First-principles data

TiVCr$_{2}$N$_{4}$ (Pmmm, #47), under 4 GPa by hybrid DFT (HSE06) (remark: doubtful) → calculated band gap 0.0 eV
Li$_{3}$PO$_{4}$ (I$\bar{4}$2m, #121) by DFT-PBEsol → volume 10 Å³ per atom [experiment: Li3PO4 (Pnma): volume = 9.85 Å³/atom (diffraction)]
Cd$_{5}$Se$_{4}$Te (R3m, #160) by DFT (r2SCAN) → formation energy -0.7 eV per atom
La2Ge2Te7 (C2/m) by vdW-DF-cx (remark: doubtful: it includes the strain energy of another functional's geometry) → formation energy -0.5 eV per atom
Ni$_{3}$Pd$_{3}$AgBi (Amm2, #38), magnetic moments reversed on every other (001) plane by DFT-PBEsol → density of states within about 0.4 eV of the Fermi level 1.148 states/eV per atom, spin polarisation near the Fermi level -20.47 %, largest spin moment on one atom 0.246 μB, energy relative to the ferromagnetic start -2.69 meV per Ni atom
Nb5Ag2 (I4/mmm), +2.4% biaxial strain in the (110) plane by MGGAC → calculated band gap 0.0 eV
OsRuRh$_{8}$ (P2/m, #10), -1% isotropic strain within the (100) plane by hybrid DFT (HSE06) → calculated band gap 0.0 eV
FeIrPtGa (F-43m) by optB88-vdW (remark: doubtful: it includes the strain energy of another functional's geometry) → formation energy -0.2 eV per atom
NiVO$_{4}$ (P2/c, #13) by PBEsol+DMFT → largest lasting moment of a d shell in the paramagnet 0.819 μB, largest instantaneous moment of a d shell 1.402 μB, mass enhancement of the quasiparticles 2.699
rhombohedral LaAlO3 (R-3c), +3% shear strain between [0001] and [11-20] by DFT-PBEsol → hole mass (harmonic mean over directions) 1.393 m_e, median energy of the optical transitions 8.852 eV, energy relative to the unstrained cell 2.663 meV/atom, shear stress 2.782 GPa
HfWO$_{4}$ (I4$_{1}$md, #109) by mBEEF → formation energy -2.7 eV per atom
Ta$_{2}$OsIr$_{2}$NiZn$_{2}$ (C222, #21), C222 ordered phase by DFT (r2SCAN) → density of states within about 0.4 eV of the Fermi level 0.387 states/eV per atom
BaAg$_{2}$GeSe$_{4}$ (I$\bar{4}$2m, #121) by hybrid DFT (HSE06) → calculated smallest direct gap 1.501 eV [experiment: BaAg2GeSe4 (I222): band gap = 1.57 eV (298 K, diffuse reflectance)]
Zr$_{2}$WSi$_{2}$ (P4/mbm, #127), +1.6% isotropic strain within the (001) plane by LAK → density of states within about 0.2 eV of the Fermi level 0.289 states/eV per atom
LiNCO (R3m, #160) by GW (G₀W₀@PBE) → calculated band gap 7.7 eV
Sr$_{4}$AuZn$_{3}$ (Pmm2, #25), -3% isotropic strain within the (001) plane by AM05 → density of states within about 0.2 eV of the Fermi level 0.742 states/eV per atom